With GGA-PBE, we obtain for monoclinic Al₆NbTi (space group C2/m) an atomic volume of 16.0 Å³/atom.

With GGA-PBE, we obtain for ferrite (Fe) an atomic volume of 11.4 Å³/atom. When Fe (Im-3m) is measured, the volume is 11.78 Å³/atom (diffraction).

With PET-OMAD-S+D3(BJ) (machine-learned potential), we obtain for β-GaSe an atomic volume of 22.9 Å³/atom. Experimentally, it has a volume of 24.13 Å³/atom (diffraction).

Calculations on orthorhombic CN₂Nb₂W (space group Amm2) with GGA-PBE yield an atomic volume of 10.8 Å³/atom.